| crystal | space group | system | method | result | experimental value |
|---|---|---|---|---|---|
| AgCu2O10S2 | C2/m | uniaxial strain ∥ [010]: -3% | r2SCAN | volume per atom 12 A^3/atom | - |
| ordered Ba0.5Ca1.5Au3Cu | R3m | - | PBEsol | heat of formation -0.5 eV atom⁻¹ | - |
| C30H12O4 | P-1 | - | LDA | calculated energy band gap 1.4 eV | C30H12O4 (P-1): optical gap 2.2 eV (film, UV-vis absorption onset) |
| In3Ga4Sb3As4 | R3m | -3% biaxial strain in the (10-10) plane | PET-MAD-S 1.6 (machine-learned potential) | volume per atom 27 A^3/atom | - |